Computed values

| compound | space group | functional | remark | result | measured |
|---|---|---|---|---|---|
| Ba(SeH)2 | Pnma | HSE06 | - | computed least direct gap 3.90 eV | - |
| AcTe | Fm-3m | r2SCAN+rVV10 | - | formation energy -1.8 eV per atom | - |
| Ba5Pd6Ge6 | Im-3m | a learned potential, quasi-harmonic to first order, on a structure that the potential relaxed and DFT didn't | - | thermal expansion along c at 300 K by a learned potential 13.7 10⁻⁶/K | - |
| La2CBr2 | R-3m | r2SCAN with independent particles and rev-vdW-DF2's gap | - | electronic permittivity by independent particles 8.85; spread of the onset of absorption between polarisations 0.56 eV | - |
| CsIO3 | R3m | r2SCAN+rVV10 | - | formation energy -1.1 eV per atom | CsIO3 (phase not stated): formation enthalpy -526.3 kJ/mol (298 K) |
| Cu3PSe4 | Pmn21 | r2SCAN, of the electrons alone, at long wavelengths | - | refractive index 3.542; birefringence 0.107 | - |
| Zr5NiAl2 | I4/mcm | r2SCAN+rVV10 | the magnetic order is undecided | net magnetic moment 0.3 μB per atom | - |
| LiBF4 | Cmcm | r²SCAN | - | net magnetic moment 0.0 μB per atom | - |
| Y5Ga3 | C2/m | r²SCAN | - | volume 26 Å³ per atom | Y5Ga3 (P4/ncc): volume 25.85 Å³/atom (diffraction) |
| LiGa2 | I4/mmm | r²SCAN | - | density 4.60 g/cm³; energy above competing phases 182 meV/atom; cohesive energy 2.53 eV/atom; states at Fermi level 0.25 per eV per atom | - |
| BaNb2O5 | Cmmm | r²SCAN | - | density 6.51 g/cm³; energy above competing phases 29 meV/atom; cohesive energy 6.63 eV/atom; states at Fermi level 0.22 per eV per atom | - |
| MgCd2TeO6 | R3 | r²SCAN | - | hole mass in the heaviest direction 3.09 mₑ; holes' distance to the next band at their edge 0.00 eV; electrons' least distance to the next band, among the states near their edge 2.97 eV; holes' least distance to the next band, among the states near their edge 0.00 eV; distance from the electrons' edge to the other spin's 0.00 eV; distance from the holes' edge to the other spin's 0.00 eV | - |
| Ta2O3I4 | C2/m | r2SCAN+rVV10 | - | computed band gap 1.1 eV | - |
| hexagonal BaZrSe3 | P63/mmc | rev-vdW-DF2 | - | formation energy -1.7 eV per atom | - |
| TiTaRe2 | Fm-3m | r²SCAN | - | net magnetic moment 0.0 μB per atom | - |
| Cs2LiAsO4 | Cmc21 | HSE06 | - | computed least direct gap 5.95 eV | - |
| delafossite CuGaO2 | R-3m | HSE06 | - | computed band gap 2.4 eV | band gap 2.55 eV (powder, optical absorption) |
| K2GeSi3O9 | P63/m | r²SCAN | - | density 3.33 g/cm³; energy above competing phases -22 meV/atom; cohesive energy 5.67 eV/atom | - |
| Li2AuGa2 | R-3m | linear response in r2SCAN | - | electron-phonon coupling λ in r2SCAN 0.36 | - |
| Ti(SeO3)2 | P3 | HSE06 | - | computed band gap 4.2 eV | - |
| YHCl | P4/nmm | r2SCAN+rVV10, from the optical spectrum | - | plasma energy of the free electrons 2.06 eV | - |
| PtHf2N2Br4 | C2/m | r2SCAN+D4 | - | lowest optical vibration at Γ 18 cm⁻¹; highest vibration at Γ, with the longitudinal shift 689 cm⁻¹ | - |
| BiZn2VO6 | P-1 | HSE06 | - | computed least direct gap 4.08 eV | band gap 2.4 eV (powder, diffuse reflectance) |
| Ni3In2Ga | P-6m2 | r²SCAN | - | formation energy -0.3 eV per atom | - |
| Y3SnC | Pm-3m | r²SCAN | - | formation energy -0.8 eV per atom | - |
| RuIr3B | P3m1 | r²SCAN | - | density 18.16 g/cm³; cohesive energy 6.87 eV/atom; states at Fermi level 0.651 per eV per atom | - |
| In3AsSe3 | P3m1 | HSE06+D3 | - | formation energy -0.5 eV per atom | - |
| K3Ag3Sb2 | R-3m | r2SCAN+rVV10 | - | density 4.72 g/cm³; energy above competing phases -15 meV/atom; cohesive energy 2.63 eV/atom | - |
| MnPtAs4 | P2/m | r²SCAN | - | volume 19 Å³ per atom | - |
| MgIn2Te4 | P-42m | r2SCAN+rVV10 | - | density 5.16 g/cm³; energy above competing phases -7 meV/atom; cohesive energy 3.05 eV/atom | MgIn2Te4 (β-Cu2HgI4 type, I-42m): density 5.39 g/cm³ |
| ordered LiMg0.5Zn0.5 | F-43m | r²SCAN | - | volume 17 Å³ per atom | - |
| Cs4TeS5 | P1 | r²SCAN | - | net magnetic moment 0.0 μB per atom | - |